compound  space group  case  expt.  theory  remark  result
Li<sub>2</sub>Cs<sub>2</sub>TeSe<sub>3</sub>  P3m1, #156  external pressure of 0.5 GPa  -  PBE  -  atomic volume 35.6 A^3/atom
Ga<sub>2</sub>Tl<sub>2</sub>SSe<sub>3</sub>  P3m1, #156  -  -  PET-OMat-S+D3(BJ) (machine-learned potential)  -  B<sub>0</sub> 28 GPa
antiperovskite PbCa<sub>3</sub>O  -  external pressure of 1 GPa  PbCa3O (antiperovskite, Pm-3m) at ambient pressure: a = 4.847 Å  PBEsol  -  unit-cell edge length a 4.778 Å; mass density 5.227 g/cm³; ⟨d<sub>NN</sub>⟩ 2.587 Å
GaLiO<sub>2</sub>  P4/mmm, #123  +1.6% axial strain in the [001] direction  -  PW91  -  directionally averaged hole effective mass (harmonic mean) 1.167 mₑ
In<sub>2</sub>TeSe  -  isolated sheet, +0.75% in-plane biaxial strain  -  r2SCAN  without LO-TO splitting  maximum zone-center phonon frequency (no LO-TO splitting) 209 cm⁻¹
GaLiS<sub>2</sub>  R-3m, #166  -  -  PBEsol  -  C<sub>33</sub> 96.26 GPa; C<sub>44</sub> 33.53 GPa; Poisson's ratio (Hill) 0.220; polycrystalline P-wave velocity 5.729 km/s; polycrystalline shear wave velocity 3.431 km/s; Θ<sub>D</sub> (elastic) 447.4 K
GaIn<sub>3</sub>SbAs<sub>3</sub>  Pm, #6  -  -  LDA  without LO-TO splitting  maximum zone-center phonon frequency (no LO-TO splitting) 243 cm⁻¹
WTiSi<sub>4</sub>  Amm2, #38  -1.2% equibiaxial strain in (001)  -  PET-OMat-S (machine-learned potential)  -  strain-induced change in total energy 3.599 meV atom⁻¹; average in-plane stress (σ<sub>xx</sub> + σ<sub>yy</sub>)/2 (tensile > 0) -3.422 GPa
PtVTe<sub>4</sub>  P2/m, #10  -  -  LDA  -  DOS within ~0.2 eV of E<sub>F</sub> 0.658 states/eV per atom; spin polarisation near the Fermi level 53.83 %; largest single-site spin moment (m<sub>max</sub>) 1.617 μB
BiSbO<sub>4</sub>  Cmmm, #65  external pressure of 8 GPa  -  PBE  -  lowest Γ-point phonon frequency excluding acoustic modes (imaginary reported as negative) -44.17 cm⁻¹
Sn<sub>2</sub>Ni<sub>2</sub>Cu<sub>3</sub>Ag  Amm2, #38  -  -  PBE  -  E<sub>form</sub> -0.01 eV per atom
W2SSe3  P3m1  -  -  PBE+D3(BJ)  -  atomic volume 19.5 A^3/atom
FeLiAs  P4/nmm, #129  +0.5% axial strain in the [001] direction  -  LAK  -  DOS within ~0.2 eV of E<sub>F</sub> 0.501 states/eV per atom; spin polarisation near the Fermi level -8.52 %; largest single-site spin moment (m<sub>max</sub>) 2.427 μB
Ti<sub>2</sub>ZrHfO<sub>8</sub>  Pm, #6  +1.6% equibiaxial strain in (001)  -  PBE  -  directionally averaged hole effective mass (harmonic mean) 2.551 mₑ; strain-induced change in total energy 2.663 meV atom⁻¹; average in-plane stress (σ<sub>xx</sub> + σ<sub>yy</sub>)/2 (tensile > 0) 1.474 GPa
LiY3Pd2Zn2  R-3m  -  -  PBE  -  atomic volume 23.1 A^3/atom
Ti<sub>2</sub>ZrN<sub>3</sub>  P-3m1, #164  -0.75% axial strain in the [0001] direction  -  PBE  -  atomic volume 10.4 A^3/atom
NiCo<sub>4</sub>Ru<sub>5</sub>  P4/mmm, #123  lattice parameters set to Fe<sub>5</sub>Co<sub>4</sub>Ni values  -  PBE  -  net magnetic moment μ 0.57 μB per atom
CaLiBi  P4/nmm  -  -  PBEsol  -  atomic volume 25.8 A^3/atom
WNb<sub>3</sub>C<sub>2</sub>  Cm, #8  uniaxial [001] strain of +1%, laterally clamped  -  r2SCAN  -  ⟨d<sub>NN</sub>⟩ 2.166 Å; shortest C–X distance (X in the first shell) 2.139 Å; d<sub>max</sub> from C to its first coordination shell 2.209 Å
H<sub>2</sub>CdO<sub>2</sub>  P-3m1, #164  -2.4% equibiaxial strain in (0001)  -  r2SCAN+D4  -  lowest Γ-point phonon frequency excluding acoustic modes (imaginary reported as negative) 259.5 cm⁻¹
VTa<sub>2</sub>Si<sub>6</sub>  C222, #21  -  -  PBEsol  -  atomic volume 13.8 A^3/atom
PdPtSe<sub>4</sub>  P2<sub>1</sub>/c, #14  -  -  HSE03  -  calculated bandgap 0.67 eV
AlFeLa<sub>2</sub>O<sub>6</sub>  R-3, #148  +3% equibiaxial strain in (0001)  -  r2SCAN+rVV10  -  largest single-site spin moment (m<sub>max</sub>) 4.092 μB
rock salt InSb  -  -  InSb (F-43m): highest zone-centre phonon 184.8 cm⁻¹  PET-MAD-S 1.6 (machine-learned potential)  without LO-TO splitting  maximum zone-center phonon frequency (no LO-TO splitting) 98 cm⁻¹